First-principles data

Crystal & Symmetry & System & Functional & Calculated band gap Eg [eV] & experiment \\
\hline
Bi2Se2Te & R3m & - & GW (G₀W₀@r2SCAN) & 0.73 & Bi2Se2Te (alloy, R-3m): band gap = 0.25 eV (ARPES at 10-80 K) \\
RbKZnTe & F-43m & - & hybrid DFT (HSE06) & 2.28 & - \\
Pb3SiO5 & I4/mcm, #140 & keeping the Ba3SiO5 lattice & hybrid DFT (HSE06) & 2.73 & - \\
Cd2Mn2SSe3 & P1, #1 & - & hybrid DFT (HSE06) & 2.37 & - \\
SrCaMg4O6 & C2/m, #12 & - & DD-RSH-CAM & 6.57 & - \\
Ca2MnI6 & P-31m, #162 & 1 GPa & r2SCAN+rVV10 & 2.75 & - \\
CaLaPt2Si4 & Amm2, #38 & keeping the CaLaNi2Si4 lattice & DFT-PBEsol & 0.00 & - \\
LaCN2Cl & P2_1/m, #11 & (001) plane strained biaxially by -1.2% & HSE06@PBE & 5.19 & - \\
monoclinic BaBiO3 & C2/m, #12 & under uniaxial strain of +3% in the [001] direction & DFT (r2SCAN) & 0.32 & - \\
Ga4AlP2As3 & Imm2, #44 & - & hybrid DFT (HSE06) & 2.04 & - \\
L12 VIr3 & - & 2 GPa & hybrid DFT (HSE06) & 0.00 & - \\
Mo2W2S7Te & P3m1, #156 & under uniaxial strain of -0.8% in the [11-20] direction & HSE06+D3 & 1.04 & - \\
AuCuGaAl & F-43m, #216 & keeping the NiCuGaAl lattice & hybrid DFT (HSE06) & 0.00 & - \\
KLiSn4Br10 & I422 & - & DFT (LDA) & 2.17 & - \\
In3AlP3As & Cm, #8 & - & HSE06@PBE & 1.59 & - \\
RhCo3Al4 & P4/mmm, #123 & - & BLYP & 0.00 & - \\